Computed values

When KLaTe4 (space group P4/nbm, No. 125) is calculated with DFT (PBEsol), the average volume per atom is 34.9 Å3/atom. We ran DFT (r2SCAN) on UPdAs2 (space group P4/nmm) and found that its density of states within about 0.4 eV of the Fermi energy is 0.861 states/eV per atom and its maximum spin magnetic moment on a single atom is 1.974 Bohr magnetons. In experiments on UPdAs2 (P4/nmm), the ordered moment is 1.69 μB (for U, 8.7 K, neutron diffraction). When HgZn3STe3 (space group R3m, No. 160) is calculated with hybrid DFT (HSE06), the calculated lowest direct band-gap energy E_dir is 0.551 eV. When ScTaPd6 (space group Cmmm, No. 65) is calculated with DFT (PBEsol), the enthalpy of formation is -0.71 eV/atom.